DFT results

DFT (PBEsol) run on GeSi3O8 (P2/m), -1% (010) biaxial strain finished: a = 4.205 angstrom, b = 2.745 angstrom, unit-cell edge length c = 8.435 angstrom, volumetric mass density = 4.857 g/cm³, avg. NN distance r_NN = 1.788 angstrom, minimum first-shell coordination distance d_min of Ge = 1.841 angstrom
r2SCAN meta-GGA run on rhombohedral Sb (R-3m), -1.5% uniaxial strain along [1-100] (remark: without LO-TO splitting) finished: top zone-centre optical mode = 158 cm^-1 [measured: Sb (R-3m): highest zone-centre phonon = 150 cm⁻¹ (at room temperature, by Raman spectroscopy, on crystalline antimony of 99.999% purity)]
rSCAN run on NbTiMo2 (Fm-3m) finished: N(E) within ~0.2 eV of E_F = 1.065 states/eV per atom, average v_F = 5.186 10⁵ m/s
CHGNet 0.3.0 (machine-learned potential) run on Fe3Au3O8 (R32), -2% (0001) biaxial strain finished: E_strain = 2.723 meV/atom, ⟨σ_∥⟩ (tension positive) = -1.553 GPa
PBE+D3(BJ) run on TiSnTe4 (P3m1) finished: formation energy = -0.35 eV per atom
DFT-LDA run on Al3InN4 (Pm-3m), at 3 GPa finished: a = 4.207 angstrom, volumetric mass density = 5.614 g/cm³, avg. NN distance r_NN = 2.104 angstrom, minimum first-shell coordination distance d_min of Al = 2.104 angstrom, distance from aluminum to the furthest atom in its first coordination sphere = 2.104 angstrom, ΔV/V = -1.168 %
DFT (PBEsol) run on anatase HfO2 finished: structural energy difference relative to the P21/c form = 66.09 meV/atom
DFT-LDA run on InN (F-43m), -3% biaxial strain in the (001) plane finished: atomic volume = 14.9 Å^3/atom [measured: unstrained InN (P63mc): volume = 15.39 Å³/atom (diffraction)]
PBE+D3(BJ) run on Li2TeO3 (C2/c) finished: hole effective mass (harmonic mean over directions) = 2.362 m₀
DFT (PBEsol) run on Sn2Cd2P2IBr, ultrathin sheet (remark: doubtful) finished: IP = 5.32 eV
r2SCAN meta-GGA run on AuAlS2 (P-3m1) (remark: doubtful) finished: hole effective mass (harmonic mean over directions) = 0.630 m₀
PET-OMat-S (machine-learned potential) run on IrCuAl (F-43m) finished: K_0 = 159 GPa
r2SCAN meta-GGA run on YTaAg2Cu8 (R3m), -1% (0001) biaxial strain finished: atomic volume = 13.9 Å^3/atom
vdW-DF-C09 run on 1T-PtSe2 (P-3m1) finished: min. optical phonon freq. at Γ (imag. as negative) = 166.6 cm^-1
DFT (PBE) run on HfSiC2 (P3m1) (remark: without LO-TO splitting) finished: top zone-centre optical mode = 803 cm^-1
HSE06 hybrid DFT run on Cs2CoSe2 (Ibam), +1.6% (100) biaxial strain (remark: not the ground state) finished: magnetic moment per atom = 0.60 Bohr magnetons per atom